Calculated properties

formula; space group; case; functional; remark; result; observed
CdZn3O4; No. 215; -; HSE06; -; calculated smallest direct gap 1.906 eV; CdZn3O4 (alloy, P63mc): band gap 2.46 eV (film, near-band-edge luminescence)
Be4Se3O; P-43m; +2% uniaxial strain along [110]; N12; -; "strain energy Es 2.866 meV atom⁻¹; σ (uniaxial, tension positive) 3.495 GPa"; -
SrNiRuSiGe; No. 20; -; vdW-DF-cx; doubtful: it includes the strain energy of another functional's geometry; SrNiRuGe2–SrNiRuSi2 mixing energy (I-4m2 endmembers as reference) -3.543 meV atom⁻¹; -
half-Heusler TiPtGe; -; -; PET-OMat-S+D3(BJ) (machine-learned potential); -; ΔEf -0.85 eV atom⁻¹; -
GaAl2N3; No. 21; -; r2SCAN; -; ΔEf -1.34 eV atom⁻¹; -
Cd7HgS8; No. 156; -; Stillinger-Weber (force field); -; B0 62 GPa; -
Cs2BeO2; No. 139; -; BEEF-vdW; -; ΔEf -1.81 eV atom⁻¹; -
InGa3N3As; No. 8; +3% equibiaxial strain in (010), other strain components zero; PBEsol; -; calculated energy gap 0.00 eV; -
GaAl3N4; No. 160; -; r2SCAN; -; V/N 10.7 Å³/atom; -
Mg2PtO4; No. 65; -; evGW0@r²SCAN; -; calculated energy gap 4.54 eV; -
Cu2PtAl3; Cmmm; -; PET-OMat-S (machine-learned potential); -; V/N 13.9 Å³/atom; -
BeAl2Te3Se; No. 1; -; PET-OMAD-S (machine-learned potential); -; V/N 26.5 Å³/atom; -
inverse Heusler Mn2RuSn; F-43m; -; SCAN; -; "electronic DOS in a window of about ±0.2 eV centered on the Fermi energy 0.433 states/eV per atom; average Fermi velocity 3.804 10⁵ m/s; electron spin polarization in an energy window around EF 17.77 %; maximum local spin moment 3.891 Bohr magnetons"; -
VTe2; P-3m1; -; r²SCAN+D3(BJ); -; softest optical mode frequency at q = 0 (negative if unstable) 104.2 cm⁻¹; -
KSrRhF6; No. 149; (11-20) in-plane biaxial strain of +1.5%; PBEsol; -; V/N 16.6 Å³/atom; -
Ti3S5Se; No. 8; -; LDA; -; electronic DOS in a window of about ±0.2 eV centered on the Fermi energy 0.210 states/eV per atom; -
AgCuIn; No. 107; -; r2SCAN; doubtful: it relaxed to a cell whose proportions differ from the given one's by over 8%; softest optical mode frequency at q = 0 (negative if unstable) 100.5 cm⁻¹; -
In2Al3As5; No. 119; -; revPBE0; -; calculated energy gap 2.43 eV; -
Hf3TaCN3; No. 71; -; PET-MAD-S 1.6 (machine-learned potential); -; softest optical mode frequency at q = 0 (negative if unstable) 93.33 cm⁻¹; -
CdHgSeS; No. 9; -; HISS; -; average electron effective mass 0.11 m_e; -
Ag2SiTe3; No. 14; -; SevenNet-0 (machine-learned potential); -; ΔEf -0.10 eV atom⁻¹; -
Cu2Ga2Se3S; No. 5; -; PBEsol; -; "longitudinal wave velocity of the polycrystalline aggregate 4.663 km/s; shear sound speed (polycrystalline) 2.447 km/s; Debye temperature from elastic wave velocities 296.9 K"; -
RbY2InS4; No. 187; -; HSE06; -; V/N 26.5 Å³/atom; -
Ba2TiOS3; No. 71; in the Ba2HfOS3 lattice; PBEsol; -; softest optical mode frequency at q = 0 (negative if unstable) -477.5 cm⁻¹; -
L12 TaRh3; -; uniaxial [001] strain of +2.4%, laterally clamped; r2SCAN; -; "mean nearest-neighbour (NN) spacing 2.732 Å; shortest Rh–neighbor distance in the first coordination shell 2.732 Å; longest center-to-vertex distance in the Rh coordination polyhedron 2.765 Å"; -
hafnium monosulfide; No. 216; -; PBEsol; -; ΔEf -0.81 eV atom⁻¹; -
Cd4HgSeTe4; No. 82; -; MS0; -; calculated smallest direct gap 0.536 eV; -
L12 Pt3Sn; No. 221; -; r²SCAN+SOC; -; ΔEf -0.35 eV atom⁻¹; formation enthalpy -200 kJ/mol (give or take 0.022, at 298 K, by direct calorimetry)
manganese aluminum boride MAB phase; -; -; HSE06; -; V/N 8.8 Å³/atom; volume 9.35 Å³/atom (diffraction)
CaRuIrAs2; I-4m2; -; r2SCAN; -; calculated energy gap 0.00 eV; -
AlSCl; No. 156; uniaxially strained by +1% along [1-100]; PET-OMAD-S+D3(BJ) (machine-learned potential); without LO-TO splitting; highest Γ-point phonon frequency 570 cm⁻¹; -
Sn2Ge5Si; P3m1; +1.5% uniaxial strain along [0001]; GFN1-xTB (tight binding); -; V/N 26.1 Å³/atom; -